Simulation summary

CuSe2O5 [C2/c, no. 15] by LDA+U (remark: not the ground state) → largest spin moment on one atom 0.000 μB; vs observed: ordered moment 0.52 μB (for Cu, at 6 K, by neutron diffraction, on a single crystal)
Zn2NiO3 [P-3m1, no. 164] by DFT-HSE06 → largest spin moment on one atom 1.706 μB
SrMn6B4 [P-3m1, no. 164] by DFT-PBE → largest spin moment on one atom 1.930 μB
cubic VFeSb, same cell size and shape as NbFeSb by DFT-PBEsol → largest spin moment on one atom 0.000 μB, Poisson's ratio (Hill average) 0.328, longitudinal speed of sound in a polycrystal 4.902 km/s, transverse speed of sound in a polycrystal 2.481 km/s, elastic Debye temperature 321.9 K
RbMgFeF6 [Imma] by PBE+U → largest spin moment on one atom 4.430 μB
BiFeO3 [R3c, no. 161], -0.5% equibiaxial strain in (0001) by HSEsol (remark: not the ground state) → largest spin moment on one atom 3.994 μB; vs observed: unstrained BiFeO3 (perovskite, R3c): ordered moment 3.7 μB (for Fe, neutron diffraction)
Sr3Ni2WO9 [P-3m1, no. 164] by DFT-r2SCAN → largest spin moment on one atom 1.180 μB
rutile-type VF2, +0.5% equibiaxial strain in (001) by DFT-PBEsol → largest spin moment on one atom 2.688 μB, energy relative to the unstrained cell 0.097 meV/atom, mean in-plane stress, positive in tension 0.723 GPa
ErNi4Ag [F-43m, no. 216], -0.5% equibiaxial strain in (001) by DFT-PBEsol → largest spin moment on one atom 2.650 μB, mean in-plane stress, positive in tension -1.170 GPa
CdFeTe2 [P-4m2], +1% biaxial strain in the (001) plane by DFT-PBEsol → largest spin moment on one atom 3.131 μB
Mn4O3S3 [R32, no. 155], (0001) biaxial strain, ε_∥ = +3%, ε_⊥ = 0 by DFT-r2SCAN → largest spin moment on one atom 4.376 μB
V2FeO3F3 [P21] by DFT-r2SCAN → largest spin moment on one atom 3.780 μB
Ti2MnNb6O21 [Cm, no. 8] by DFT-r2SCAN → largest spin moment on one atom 2.830 μB
V3InO6 [R3], spins alternating (10-10) planes by LDA+U (remark: doubtful: the run may have ended in a false, metastable or unconverged electronic or spin state) → largest spin moment on one atom 1.882 μB
MgNiFe4O8 [R3m, no. 160], pressure: 3 GPa by SCAN → largest spin moment on one atom 4.079 μB
MnSbSe2I [C2/m, no. 12], ferromagnetic configuration by mBJ → largest spin moment on one atom 4.317 μB
CrOCl, sheet, +2.4% biaxial strain in its plane by RPBE+U → largest spin moment on one atom 3.038 μB, energy relative to the unstrained cell 11.18 meV/atom, mean in-plane stress, positive in tension 3.450 N/m
BaFeF4 [Cmc21, no. 36], ferromagnetic configuration by PBE+rVV10L+U → largest spin moment on one atom 3.808 μB; vs observed: BaFeF4 (Cmc21): ordered moment 4.2 μB (for Fe)
SbFeO2F2 [C2/c, no. 15], pressure: 8 GPa by DFT-PBEsol (remark: doubtful: the result may have an error that comes from the set-up or the analysis) → largest spin moment on one atom 3.641 μB
CoCu3Al5 [P2/m, no. 10], pressure: 2 GPa by PW91 (remark: doubtful) → largest spin moment on one atom 0.427 μB
GdAg3Br6 [R-3, no. 148] by PBE+U → largest spin moment on one atom 6.860 μB
Na2MgVF8 [I-4, no. 82] by PBE+U → largest spin moment on one atom 1.000 μB
BaFe2ZrO6 [R3] by DFT-PBE → largest spin moment on one atom 3.897 μB
Ge2WCrTe6, two-dimensional (2D) nanosheet, biaxial in-plane strain ε = +1.2% by DFT-PBEsol → largest spin moment on one atom 2.815 μB, mean in-plane stress, positive in tension 0.290 N/m
BiMnSe3 [C2/m, no. 12] by DFT-r2SCAN → largest spin moment on one atom 3.288 μB
FePb2TaO6 [Fm-3m, no. 225] by DFT-HSE06 (remark: doubtful) → largest spin moment on one atom 4.243 μB; vs observed: FePb2TaO6 (alloy, R3m): ordered moment 3.08 μB (for Fe, 10 K, neutron powder diffraction)
NaMnO2 [P-1, no. 2], pressure: 4.5 GPa by MS2 → largest spin moment on one atom 3.554 μB; vs observed: NaMnO2 (P-1) at ambient pressure: ordered moment 2.92 μB (for Mn, neutron powder diffraction)
TiHf2NbO8 [Cmmm, no. 65] by WC → largest spin moment on one atom 0.461 μB
Sr4Mg3MnF16 [Cm] by PBE+U → largest spin moment on one atom 4.670 μB
Mg2NiGaO5 [Ima2, no. 46] by DFT-r2SCAN → largest spin moment on one atom 0.970 μB
Cu2SeSO8 [Amm2, no. 38] by PBEsol+U → largest spin moment on one atom 0.743 μB
RbVCl3 [P63/mmc, no. 194], +2.25% equibiaxial strain in (0001) by DFT (LDA) → largest spin moment on one atom 2.053 μB, energy relative to the unstrained cell 4.370 meV/atom, mean in-plane stress, positive in tension 1.300 GPa; vs observed: unstrained RbVCl3 (P63/mmc): ordered moment 2.31 μB (for V, extrapolated to 0 K, by neutron scattering)